DFT results

Calculations on orthorhombic CdSTe4Zn4 [Imm2, orthorhombic] with HSE12 yield a calculated energy gap of 2.21 eV.
With DFT-LDA, we obtain for rhombohedral As2Cs5Cu [R-3m, rhombohedral] a calculated energy gap of 0.64 eV.
With HSE06 hybrid DFT, we obtain for YZn2Al3 [P6/mmm] a calculated energy gap of 0.00 eV.
As measured, unstrained PbSe0.5Te0.5 (alloy, Fm-3m) has a band gap of 0.3 eV (300 K, optical gap). With HSE06 hybrid DFT, we obtain for rhombohedral ordered PbSe0.5Te0.5 [R-3m, rhombohedral] ((0001)-plane biaxial strain: -3%) a calculated energy gap of 0.38 eV.
With HSE03, we obtain for Sn2GeSi5 [Cmm2] a calculated energy gap of 0.58 eV.
With HSE06 hybrid DFT, we obtain for triclinic AsB4InPSb3 [P1, triclinic] a calculated energy gap of 1.23 eV.
With DFT-LDA, we obtain for trigonal BFTe [P3m1, trigonal] a calculated energy gap of 1.92 eV.
With PBE0+SOC, we obtain for AgLiIn2Se4 [I-4] a calculated energy gap of 2.34 eV.
With r2SCAN meta-GGA, we obtain for orthorhombic AlCo3W2 [Cmmm, orthorhombic] (at the lattice parameters of Ti2Co3Al) a calculated energy gap of 0.00 eV.
With r2SCAN meta-GGA, we obtain for rhombohedral ordered PbS0.4Se0.6 [R3m, rhombohedral] a calculated energy gap of 1.08 eV.
With M05, we obtain for orthorhombic Ge3S4Se4Si [Imm2, orthorhombic] a calculated energy gap of 3.16 eV.
With CAM-B3LYP, we obtain for RbKLaYO4 [P2/m] a calculated energy gap of 7.98 eV.
Calculations on cubic AgNi4Sn [F-43m, cubic] (at the lattice parameters of AgCu4Sn) with r2SCAN meta-GGA yield a calculated energy gap of 0.00 eV.
With HISS, we obtain for rhombohedral AgCuF6 [R-3, rhombohedral] ((11-20)-plane biaxial strain: +1.2%) a calculated energy gap of 3.48 eV.
With vdW-DF-C09, we obtain for monoclinic Ga4S2SeTe [Cm, monoclinic] ((100)-plane biaxial strain: +1%) a calculated energy gap of 0.54 eV.
Calculations on MgLaPd2Ga [I-4m2] with DFT (PBEsol) yield a calculated energy gap of 0.00 eV.
With N12-SX, we obtain for tetragonal AsCu2 [P4/nmm, tetragonal] a calculated energy gap of 0.00 eV.
Calculations on tetragonal Al3Fe4 [I4/mmm, tetragonal] with r2SCAN+rVV10 yield a calculated energy gap of 0.00 eV.
With evGW@r2SCAN, we obtain for trigonal F6LiRbTi [P312, trigonal] a calculated energy gap of 11.92 eV.
With r2SCAN meta-GGA, we obtain for orthorhombic Mg2Pd2Sn [Immm, orthorhombic] a calculated energy gap of 0.00 eV.
Calculations on tetragonal ordered MgS0.5Se0.5 [I-42d, tetragonal] with N12 yield a calculated energy gap of 3.14 eV.
Calculations on OsC4O4 [Ibam] with DD-RSH-CAM+SOC yield a calculated energy gap of 4.50 eV.
With DFT-LDA, we obtain for hexagonal Ag3Cu2In [P-6m2, hexagonal] a calculated energy gap of 0.00 eV.
Calculations on rhombohedral N2Sc2Ti [R-3m, rhombohedral] (at the lattice parameters of Sc2ZrN2) with HSE03+SOC yield a calculated energy gap of 0.00 eV.
With HSE06 hybrid DFT, we obtain for tetragonal AgGaMg2Te4 [I-42m, tetragonal] a calculated energy gap of 2.12 eV.
With MS0, we obtain for MoGeSi [Cmmm] a calculated energy gap of 0.00 eV.
With HSE06 hybrid DFT, we obtain for hexagonal MnCoGe [P63/mmc] (+3% uniaxial strain along [11-20]) a calculated energy gap of 0.00 eV.
Calculations on Ba2PbSnSe3S [Pm] (+1% uniaxial strain along [001]) with N12 yield a calculated energy gap of 1.32 eV.
Calculations on HfMoGe [Pnma] (+1.5% uniaxial strain along [010], other dimensions held) with HSE06 hybrid DFT yield a calculated energy gap of 0.00 eV.
Calculations on tetragonal HfSc3Zn4 [P4/mmm, tetragonal] with vdW-DF3-opt1 yield a calculated energy gap of 0.00 eV.
Calculations on rhombohedral As2B5Bi2Sb [R3m, rhombohedral] (+2% biaxial strain parallel to (0001), zero out-of-plane strain) with DFT (PBEsol) yield a calculated energy gap of 0.20 eV.
With DFT (PBEsol), we obtain for monoclinic Ag2Au3 [C2/m, monoclinic] (at a pressure of 4 GPa) a calculated energy gap of 0.00 eV.